DFT results

We ran HSE06 on Co2Al2Si (P-3m1, trigonal) and found that its lowest zone-center optical phonon frequency (negative if imaginary) is 240.6 1/cm.
We ran r2SCAN+D3(BJ) on In3Ga2P2Sb3 (C2, monoclinic) (biaxially strained by +1.6% in the (010) plane) and found that its V/N is 28.6 Å³ per atom.
We ran PBEsol on Hf2TiO6 (C2/m, monoclinic) and found that its E_form is -3.32 eV atom⁻¹.
We ran LDA on PdAlSb (F-43m, cubic) and found that its E_form is -0.48 eV atom⁻¹.
We ran r2SCAN+D3(BJ) on BaGa2Sb (P4mm, tetragonal) and found that its E_form is -0.51 eV atom⁻¹.
We ran HSE06 on BaIn2O4 (I41/amd) and found that its average electron effective mass is 0.32 mₑ.
We ran r2SCAN on Al4P2AsSb (R3m, rhombohedral) (remark: without LO-TO splitting) and found that its highest Γ-point phonon frequency is 439 1/cm.
We ran HSE06 on Hf3SnO8 (P-43m, cubic) and found that its calculated min. direct gap is 5.873 eV.
We ran PBEsol on SrScIr4 (F-43m, cubic) (keeping the SrYIr4 lattice) and found that its lowest zone-center optical phonon frequency (negative if imaginary) is 51.86 1/cm.
We ran PBEsol+D3(BJ) on chalcopyrite AgAlSe2 (I-42d) and found that its E − E(P-4m2) is -33.17 meV atom⁻¹.
We ran r2SCAN on Na2TlPS4 (I-42m, tetragonal) and found that its calculated min. direct gap is 3.173 eV.
When BaCoNiAs2 (I-4m2, tetragonal) is calculated with LDA (remark: doubtful: it includes the strain energy of another functional's geometry), the E_form is -0.65 eV atom⁻¹.
We ran SG4 on ScTaN2O (Ima2, orthorhombic) and found that its average electron effective mass is 0.41 mₑ.
When GaAl2B2As5 (R3m, rhombohedral) is calculated with r2SCAN, the E_form is -0.18 eV atom⁻¹.
When Ni2AuGa (Cmmm, orthorhombic) is calculated with r2SCAN (remark: without LO-TO splitting), the highest Γ-point phonon frequency is 260 1/cm.
When KBrCl2 (R-3m, rhombohedral) is calculated with r2SCAN, the V/N is 40.2 Å³ per atom.
When Ba2Cd3AgGe4 (C222, orthorhombic) is calculated with PBEsol, the E_form is -0.41 eV atom⁻¹.
When Ba3B2Sn3O12 (P-62m, hexagonal) is calculated with DSH, the calculated min. direct gap is 6.051 eV.
We ran r2SCAN on HgZn3STe3 (P3m1, trigonal) (biaxially strained by +1.6% in the (10-10) plane) and found that its energy difference ΔE with respect to the unstrained lattice is 3.813 meV atom⁻¹ and its average in-plane stress (tensile positive) is 1.340 GPa.
When Al5P4Sb (I-4) is calculated with r2SCAN+D4, the calculated min. direct gap is 1.994 eV.
We ran MACE-MPA-0 (machine-learned potential) on Rb2MgI2Cl2 (I4/mmm, tetragonal) and found that its elastic stiffness coefficient c44 is 4.12 GPa, its maximum zone-centre phonon frequency ω_max of the modelled cell is 322.1 1/cm, its polycrystalline Poisson's ratio ν (Hill average) is 0.317, its longitudinal sound velocity vl (polycrystalline) is 2.592 km s⁻¹, its transverse sound velocity vt of the polycrystalline aggregate is 1.343 km s⁻¹ and its elastic Debye temperature θD is 128.9 K.
We ran AM05 on NiAu3 (P4/mmm, tetragonal) and found that its electronic DOS in a window of about ±0.2 eV centered on the Fermi energy is 0.575 states/eV per atom and its mean Fermi speed is 5.130 10⁵ m/s.
We ran r2SCAN on In3C2 (R-3m, rhombohedral) (remark: without LO-TO splitting) and found that its highest Γ-point phonon frequency is 433 1/cm.
When ZrSnO4 (P212121, orthorhombic) is calculated with HSE06 (remark: doubtful: it includes the strain energy of another functional's geometry), the ZrO2–SnO2 mixing energy (Pbca endmembers as reference) is 14.67 meV atom⁻¹.
We ran r2SCAN on fluorite-type cobalt disilicide (Fm-3m, cubic) (strained +4.5% in shear between [110] and [001]) and found that its electronic DOS in a window of about ±0.2 eV centered on the Fermi energy is 0.330 states/eV per atom, its mean Fermi speed is 7.610 10⁵ m/s, its energy difference ΔE with respect to the unstrained lattice is 8.244 meV atom⁻¹ and its shear stress is 4.547 GPa.
We ran PBEsol on Rb2K2BeAsP (R3m, rhombohedral) and found that its calculated min. direct gap is 0.970 eV.
When Ti3TeSe5 (P31m, trigonal) is calculated with r2SCAN+D3(BJ), the crystal density is 5.380 g/cm^3, the average nearest-neighbor distance ⟨dNN⟩ is 2.555 angstrom, the a-axis length is 6.177 angstrom, the lattice constant c is 6.221 angstrom, the mean bond length at the Te site for 3-fold coordination is 2.760 angstrom and the mean bond length at the Se site for 3-fold coordination is 2.546 angstrom.
We ran PBEsol on HfAgSn2 (P4/mmm, tetragonal) and found that its compression modulus is 99 GPa.
We ran r2SCAN on Ag2CuAl (Imm2, orthorhombic) and found that its crystal density is 8.410 g/cm^3, its average nearest-neighbor distance ⟨dNN⟩ is 2.601 angstrom, its a-axis length is 3.099 angstrom, its lattice constant b is 4.434 angstrom, its lattice constant c is 8.802 angstrom and its mean distance d_avg of the 12 nearest atoms from the Al site is 2.808 angstrom.
When FeAu3 (Pmmn, orthorhombic) is calculated with HSE06, the magnetic moment per atom is 0.90 μ_B/atom. In the lab, FeAu3 (alloy, Fm-3m) shows a saturation moment per atom of 0.725 μB.
When BaRh2Sb2 (I4/mmm, tetragonal) is calculated with r2SCAN, the E_form is -0.77 eV atom⁻¹.
We ran LDA on PdSi2 (Fm-3m, cubic) and found that its V/N is 15.7 Å³ per atom.